{"compound": "MgZnO2", "space_group": "R-3m", "method": "MACE-MPA-0+D3(BJ) (machine-learned potential)", "V/N [Å3/atom]": 9.7}
{"compound": "MoSi3C4", "space_group": "Cm", "system": "neutral Si-on-C antisite (site 8 of 8), 32-atom cell", "method": "GGA-PBE", "avg. 1NN radial relaxation around the defect (+ outward, − inward) [angstrom]": 0.248, "largest displacement of a host atom [angstrom]": 0.365}
{"compound": "romarchite (SnO)", "observed": "formation enthalpy = -285.8 kJ/mol (romarchite)", "method": "SevenNet-l3i5 (machine-learned potential)", "remark": "doubtful: it includes the strain energy of another functional's geometry", "enthalpy of formation [eV/atom]": -1.28}
{"compound": "Cu2TlSe2(101) slab", "space_group": "I4/mmm", "system": "3.7 Å film", "method": "GGA-PBEsol", "E_vac − EF [eV]": 5.20}
{"compound": "K2NaCl3(11-20) slab", "space_group": "P-3m1", "system": "6.5 Å film", "method": "PET-MAD-S 1.6+D3(BJ) (machine-learned potential)", "surface energy σ [J/m2]": 0.40}
{"compound": "PbSiGe2", "space_group": "R3m", "system": "(11-20) surface, 6.2 Å film", "method": "GGA-PBEsol", "surface energy σ [J/m2]": 0.65}
{"compound": "zinc blende SiGe(110) slab", "system": "5.9 Å film, hydrogen-capped", "method": "optB88-vdW", "ionization potential [eV]": 4.84}
{"compound": "Cu2Te4BrCl", "system": "2D slab", "method": "HSE", "ionization potential [eV]": 5.99}
{"compound": "GaAl4(001) slab", "space_group": "C2/m", "system": "18.2 Å film", "method": "GGA-PBE", "E_vac − EF [eV]": 4.12}
{"compound": "InGaAlN3", "space_group": "Cm", "method": "GGA-PBE", "theoretical minimum direct energy gap [eV]": 1.343}
{"compound": "MgHfN2(110) slab", "space_group": "I-42d", "system": "8.6 Å film", "method": "HSE06@PBE", "conduction band minimum below the vacuum level [eV]": 2.34}
{"compound": "Ge2Si", "space_group": "Cm", "system": "P substituting for Si, 1 in 10", "method": "GGA-PBEsol", "lattice parameter a [angstrom]": 6.843, "b [angstrom]": 11.89, "unit cell dimension c [angstrom]": 3.948, "mean dopant-site bond length (CN = 4) [angstrom]": 2.413, "atomic volume change ΔΩ/Ω0 [%]": -0.164}
{"compound": "Ca2Y2CAs2", "space_group": "P-6m2", "method": "GGA-PBEsol", "bulk modulus [GPa]": 62}
{"compound": "Ruddlesden-Popper Ba2PbO4(001) slab", "space_group": "I4/mmm", "system": "20.1 Å film", "method": "r²SCAN", "remark": "doubtful: it includes the strain energy of another functional's geometry", "surface energy σ [J/m2]": 0.62}
{"compound": "GaTe", "space_group": "R3m", "system": "sheet, 2 layers", "method": "rev-vdW-DF2", "average nearest-neighbor distance [angstrom]": 2.571, "z_max − z_min of the atomic positions [angstrom]": 13.41, "mean interlayer d-spacing [angstrom]": 8.405}
{"compound": "HfGeW2O10", "space_group": "Pmm2", "method": "rVV10", "remark": "doubtful: it includes the strain energy of another functional's geometry", "enthalpy of formation [eV/atom]": -2.33}
{"compound": "TiZr", "space_group": "Pmmn", "system": "(100) surface, 10.7 Å film", "method": "GGA-PBE", "E_vac − EF [eV]": 2.61}
{"compound": "Fe", "space_group": "Fm-3m", "observed": "Fe (bcc, Im-3m): saturation moment per atom = 2.2 μB", "method": "GGA-PBE", "remark": "doubtful", "net magnetization [μB/atom]": 0.08}
{"compound": "B3As2Sb(100) slab", "space_group": "Imm2", "system": "3.5 Å film", "method": "GGA-PBE", "theoretical E_gap [eV]": 1.10}
{"compound": "Mg4AsCl5", "space_group": "P-62m", "method": "GGA-PBEsol", "enthalpy of formation [eV/atom]": -1.46}
{"compound": "SnC", "space_group": "P6_3mc", "system": "neutral vacancy on the carbon sublattice (site 2 of 3), 36-atom cell, Sn-rich", "method": "rVV10", "remark": "doubtful: it includes the strain energy of another functional's geometry", "energy of formation [eV]": 1.99}
{"compound": "ScAlN2(010) slab", "space_group": "Pmmn", "system": "8.7 Å film", "method": "GGA-PBEsol", "conduction band minimum below the vacuum level [eV]": 3.00}
{"compound": "InBAs2", "space_group": "R3m", "method": "GGA-PBEsol", "DOS near EF (about ±0.2 eV) [states/eV per atom]": 0.128}
{"compound": "PdSn(001) slab", "space_group": "Pnma", "system": "9.4 Å film", "method": "GGA-PBEsol", "surface energy σ [J/m2]": 1.17}
{"compound": "InAl3N3As", "space_group": "P3m1", "system": "under +3% of biaxial strain in the (0001) plane (on the ordered crystal's own axes)", "method": "optB88-vdW", "DOS near EF (about ±0.4 eV) [states/eV per atom]": 0.091}
{"compound": "Al2NP(11-20) slab", "space_group": "R3m", "system": "6.9 Å film", "method": "HSE", "theoretical minimum direct energy gap [eV]": 2.221}
{"compound": "Cd2HgSSe2(100) slab", "space_group": "Imm2", "system": "4.3 Å film", "method": "GGA-PBEsol", "average nearest-neighbor distance [angstrom]": 2.514, "vertical distance between the film's topmost and bottommost nuclei [angstrom]": 3.200, "smallest interatomic separation [angstrom]": 2.442}
{"compound": "Ti4Ge2Ni5Si", "space_group": "C2", "method": "optB88-vdW", "remark": "doubtful: it includes the strain energy of another functional's geometry", "enthalpy of formation [eV/atom]": -0.38}
{"compound": "Ir4SiGe3", "space_group": "R3", "method": "r²SCAN", "lattice parameter a [angstrom]": 6.891, "unit cell dimension c [angstrom]": 8.297}
{"compound": "HfZrS2Te2", "space_group": "P3m1", "method": "PBE+D3(BJ)", "enthalpy of formation [eV/atom]": -1.26}
{"compound": "MnFeNi2", "space_group": "P4mm", "method": "PET-OMat-S (machine-learned potential)", "bulk modulus [GPa]": 132}
{"compound": "SnGe", "space_group": "P-3m1", "system": "phosphorus substituting for germanium, 1 in 18", "method": "r²SCAN", "lattice parameter a [angstrom]": 4.326, "unit cell dimension c [angstrom]": 7.161, "mean dopant-site bond length (CN = 4) [angstrom]": 2.562, "atomic volume change ΔΩ/Ω0 [%]": 0.048}